DFT results

Formula  Symmetry  System  Method  Remark  Result  observed
dhcp Al (0001)  -  16.5 Å film  r2SCAN meta-GGA  -  average distance from each atom to its closest neighbor 2.808 Å; film thickness (nucleus to nucleus) 14.10 Å; separation of the closest pair of atoms 2.808 Å  -
PdNiSeTe (11-20)  No. 156  7.9 Å film  DFT-LDA  -  DOS within ~0.2 eV of E_F 0.614 states/eV per atom  -
MnHgSeTe  No. 156  -  DFT (PBEsol)  not the ground state  atomic volume 29.5 Å³ per atom  -
ordered Mo0.5W0.5O2  No. 7  -  PET-OMAD-S (machine-learned potential)  -  incompressibility 274 GPa  -
ScCoSn  No. 69  -  DFT (PBE)  -  DOS within ~0.4 eV of E_F 0.993 states/eV per atom; spin polarization around the Fermi energy 7.99 %; largest atomic spin magnetic moment 0.104 μB  -
Hf2ZrC3 (10-10)  No. 164  11.3 Å film  DFT (PBE)  doubtful: it includes the strain energy of another functional's geometry  surface formation energy 3.91 J/m2  -
B4P3N  -  2D slab  PET-MAD-S 1.6 (machine-learned potential)  -  average in-plane Young's modulus Y_2D 171.0 N/m  -
BaSi6  No. 63  -  PW91  -  atomic volume 20.5 Å³ per atom  volume 19.84 Å³/atom (293 K, diffraction)